Calculated properties

According to GGA-PBE, MoGeSi [I4mm] (uniaxial strain ∥ [110]: +1.5%) (remark: doubtful) has an average DOS within approximately ±0.2 eV of the Fermi level of 0.130 states/eV per atom.

At the GGA-PBEsol level, ordered PbTe$_{0.25}$Se$_{0.75}$ [Pm-3m] shows a volume of 29.5 Å³ per atom.

According to mBJ, Cd$_{3}$Zn$_{2}$S$_{3}$Se$_{2}$ [R3m] has a hole effective mass m$_{h}$* harmonically averaged over directions of 0.482 m_e.

In experiments on Si3N4 (amorphous), the band gap is 5.0 eV (stoichiometric). According to PBE0@PBE, willemite-II Si3N4 [I-43d] has a calculated energy gap of 6.24 eV.

At the HSE06@PBE level, elpasolite Cs$_{2}$NaYCl$_{6}$ shows a calculated direct band gap of 6.694 eV.

At the GGA-PBEsol level, AuAgSn$_{2}$ [Imm2] shows a Fermi-level density of states of 0.331 states/eV per atom.

According to LDA, ordered Ge$_{0.375}$Si$_{0.625}$ [P3m1] (-1.5% (0001) biaxial strain) has a volume of 20.2 Å³ per atom.

According to LDA, ordered In$_{0.5}$Ga$_{0.5}$Se [R3m] has a frequency of the lowest Γ-point optical mode (negative values denote imaginary frequencies) of 47.29 cm-1.

According to HSE, Na$_{2}$AgBi$_{3}$S$_{6}$ [C2/m] (+0.5% (001) biaxial strain) (remark: doubtful: the step to a band edge, which was taken from another method's bands, may not hold here) has a calculated direct band gap of 2.044 eV.

At the AM05 level, Cu2NiO3 [P42/mmc] shows an average DOS within approximately ±0.4 eV of the Fermi level of 0.628 states/eV per atom.

According to SevenNet-l3i5+D3(BJ) (machine-learned potential), La4ZrSi2O12 [R-3] has a volume of 11.8 Å³ per atom.

According to GGA-PBEsol, WPN$_{3}$ [Amm2] (-1% (010) biaxial strain) (remark: doubtful) has an average DOS within approximately ±0.2 eV of the Fermi level of 0.118 states/eV per atom.

According to rev-vdW-DF2, ZnSiN$_{2}$ [P-6m2] (P = 8 GPa) has a volume of 11.0 Å³ per atom.

According to LDA+SOC, zinc-blende SnC (remark: without LO-TO splitting) has a highest-frequency Γ mode without LO–TO splitting of 566 cm-1.

According to LDA, KNaH$_{4}$N$_{2}$ [Pm] (P = 1.5 GPa) has a conduction-band effective mass of 0.39 m_e.

According to HSE06@PBE, Cs3AgO [P63/mmc] (-2% biaxial strain in the (10-10) plane) has a calculated energy gap of 2.50 eV.

At the PET-OMat-S (machine-learned potential) level, ZnAl$_{6}$SiN$_{8}$ [Pm] shows a frequency of the lowest Γ-point optical mode (negative values denote imaginary frequencies) of 165.6 cm-1.

At the HSE level, a free-standing 2D crystal of GeO shows a CBM depth below vacuum of 2.98 eV.

At the PET-MAD-S 1.6 (machine-learned potential) level, ordered Hf$_{0.25}$Zr$_{0.75}$O$_{2}$ [I-42m] (+2.25% (001) biaxial strain) shows an E$_{strained}$ − E$_{unstrained}$ of 19.62 meV/atom and an average in-plane normal stress (+ tensile, − compressive) of 12.01 GPa.

According to RPBE, AlBiFe2O6 [R3] (+3% uniaxial strain along [0001]) has a net magnetization of 0.00 μB/atom.

According to LDA, Cr3Ge2 [P-6m2] has a ΔH$_{f}$ of 0.04 eV atom⁻¹.

According to GGA-PBE, HfZrNb2O8 [Pm] has an average Nb-site bond length (5 nearest neighbors) of 2.098 Å.

According to GGA-PBEsol, Sn2GeSi [R3m] (-1% uniaxial strain along [0001]) has an average DOS within approximately ±0.2 eV of the Fermi level of 0.191 states/eV per atom, an E$_{strained}$ − E$_{unstrained}$ of 0.776 meV/atom and a uniaxial stress (tension positive) of -0.822 GPa.

As measured, InBO3 (R-3c) has a volume of 10.36 Å³/atom (296 K, diffraction). At the GGA-PBE level, InBO3 [Pmmn] shows a volume of 11.5 Å³ per atom.